First-principles data

r2SCAN run on CaLa3Mg2 (space group P4/mmm) finished: volume-specific absorption cross-section σ_abs/V of a small sphere in H₂O (400–700 nm) = 25 μm²/μm³, volume-specific absorption cross-section σ_abs/V of a small sphere in H₂O (700–1350 nm) = 4.4 μm²/μm³
r2SCAN+rVV10 run on Bi4La5As (space group I4/mmm) finished: Im ε_inter at ħω = 0.5 eV = 6.1, Im ε_inter at ħω = 0.75 eV = 11, Im ε_inter at ħω = 1 eV = 12, Im ε_inter at ħω = 1.25 eV = 12, Im ε_inter at ħω = 1.5 eV = 11, Im ε_inter at ħω = 2 eV = 9.0
r2SCAN run on Ni3TiY2Ge4 (space group P-4m2) finished: theoretical VBM–CBM gap = 0.00 eV
r2SCAN run on Bi2Zr8S (space group C2/m) finished: mean imaginary part of the interband dielectric function from 800 to 2500 nm = 34
r2SCAN run on Ni2PtSe4 (space group P-1) finished: theoretical E_gap with SO coupling = 0.00 eV
r2SCAN+rVV10 run on C3H4KN7O (space group P2_1) finished: modulus of the oxygen nuclear quadrupole coupling e²Qq/h = 8.17 MHz, highest zero-field quadrupole resonance frequency of the O nuclei = 2.20 MHz
r2SCAN+rVV10 run on CaN2F2 (space group C2/m) finished: first-neighbor distance r(N–N) = 1.09 Å, Ca–F nearest-neighbor distance = 2.27 Å
r2SCAN+rVV10 run on Eu2TeI2 (space group P-3m1) finished: electron mass m* in the basal (ab) plane = 0.35 m₀, c-axis electron effective mass = 0.70 m₀
r2SCAN+U run on Li4Ni2H3P4O16 (space group P1) finished: number of electrons in occupied 3d states per Ni atom = 8.1, centroid of the occupied Ni 3d PDOS (E_VBM = 0) = -2.59 eV, number of electrons in occupied 1s states per H atom = 0.3, centroid of the occupied H 1s PDOS (E_VBM = 0) = -8.02 eV, number of electrons in occupied 3p states per P atom = 1.1, centroid of the occupied P 3p PDOS (E_VBM = 0) = -5.15 eV
r2SCAN+U run on RuCoBaO5 (space group P-1) finished: modulus of the cobalt nuclear quadrupole coupling e²Qq/h = 132 MHz, highest zero-field quadrupole resonance frequency of the Co nuclei = 27.8 MHz
r2SCAN+rVV10 run on ThCuKSeS2 (space group Cmcm) finished: electron effective mass along a = 0.81 m₀, electron effective mass along b = 1.4 m₀, c-axis electron effective mass = 1.9 m₀
r2SCAN run on PdRhCa2 (space group P4/mmm) finished: volume-specific absorption cross-section σ_abs/V of a small sphere in H₂O (400–700 nm) = 36 μm²/μm³, volume-specific absorption cross-section σ_abs/V of a small sphere in H₂O (700–1350 nm) = 5.2 μm²/μm³
r2SCAN+rVV10 run on PbAgAsTe3 (space group P2_1/m) finished: formation enthalpy = -0.14 eV atom⁻¹
r2SCAN run on InPd2Mg3La3 (space group P-62m) finished: product of resistivity and electron mean free path along the least favourable axis = 36.9 ×10⁻¹⁶ Ω m²
r2SCAN+rVV10 run on SnCrCsS4 (space group Pm) finished: number of electrons in occupied 5p states per Sn atom = 2.0, number of electrons in occupied 3p states per S atom = 4.7, centroid of the occupied S 3p PDOS (E_VBM = 0) = -2.10 eV
r2SCAN run on InSc2N (space group R-3m) finished: reflectance dip wavelength = 440 nm, reflectance at the local minimum of the reflection spectrum = 42 %
r2SCAN+rVV10 run on NpK2Br6 (space group P-31m) finished: formation enthalpy = -1.80 eV atom⁻¹
r2SCAN run on Pt3Rh2Fe3 (space group Immm) finished: magnetic moment on the rhodium atom = 0.69 μ_B
HSE06 run on PbAg2GeS4 (space group Ama2) finished: theoretical VBM–CBM gap = 2.31 eV; vs experiment: band gap 1.82 eV (absorption onset)
r2SCAN run on GaPtRuFe (space group F-43m) finished: D(EF) with spin-orbit interaction = 0.38 per eV per atom
r2SCAN + SOC run on ZnSr2Sb2 (space group Cmc2_1) finished: valence-band split-off energy = 0.55 eV, valence-band spin splitting = 14 meV, linear-in-k valence-band spin-splitting parameter = 0.45 eV Å, SOC-induced conduction-band spin splitting = 0.00 meV, k-linear conduction-band spin-splitting coefficient = 0.25 eV Å
r2SCAN run on Ru2HgO6 (space group P-31m) finished: formation enthalpy = -0.89 eV atom⁻¹
r2SCAN run on Sc2Rh2In (space group Immm) finished: cell volume per atom = 18.6 Å³/atom
r2SCAN run on Cr2MnRh6 (space group C2/m) finished: chromium 3d density of states at the Fermi energy per eV per chromium atom = 0.74, manganese 3d density of states at the Fermi energy per eV per manganese atom = 0.38, rhodium 4d density of states at the Fermi energy per eV per rhodium atom = 0.81